DFT results

C2 Ni1 O6 Pb1 in R-3m, No. 166, at 5 GPa by vdW-DF2 -> net magnetic moment μ 0.20 μB/atom
Dy4SnSiS2 in I-4m2 by GGA-PBEsol -> formation energy from the elements -1.36 eV/atom
In1 Mg1 Rb1 Te2 in Cmme, No. 67, on the lattice of RbMgAuTe2 by HSE -> DOS near E_F (about ±0.2 eV) 0.265 states/eV per atom
Ag2 Be1 Si1 Te4 in I-42m, No. 121 by MACE-MPA-0 (machine-learned potential) -> bulk modulus 42 GPa
C4H5IN2O in P-1, No. 2, at 4 GPa by rVV10 (remark: doubtful: the cell isn't fully relaxed) -> direction-averaged hole mass m_h (harmonic mean) 2.322 m_0
S6 Sn1 Ti1 V1 in Cm, No. 8 by rev-vdW-DF2 -> net magnetic moment μ 0.08 μB/atom
Ag1 F3 Mn1 in Pm-3m, No. 221 by GGA-PBEsol -> elastic tensor component C44 11.59 GPa, largest local spin magnetic moment μ_spin 4.295 μB, Poisson's ratio from the Hill-averaged bulk and shear moduli 0.405, longitudinal sound velocity v_l (polycrystalline) 4.467 km s⁻¹, isotropic aggregate V_S 1.788 km s⁻¹, elastic-constant Debye temperature T_D 252.4 K
Pd4AuCuSn2 in Pmmm by GGA-PBEsol -> V/N 15.8 Å3/atom
cubic perovskite PbSnO3 by r²SCAN -> computed minimum direct band gap 3.300 eV; vs experiment: PbSnO3 (Fd-3m): band gap 2.8 eV (powder, UV-vis diffuse reflectance)
Lu2 Se7 Si2 in C2/m, No. 12 by SevenNet-0 (machine-learned potential) -> V/N 28.6 Å3/atom
Mn7 Pb1 in Fm-3m, No. 225 by LDA (VWN) -> net magnetic moment μ 3.07 μB/atom
Ga1 In5 Te8 in I-4, No. 82, +3% uniaxial strain along [001], other dimensions held by r²SCAN -> average nearest-neighbor distance 2.820 Å, shortest In–X distance (X in the first shell) 2.837 Å, longest In bond length in the first coordination shell 3.311 Å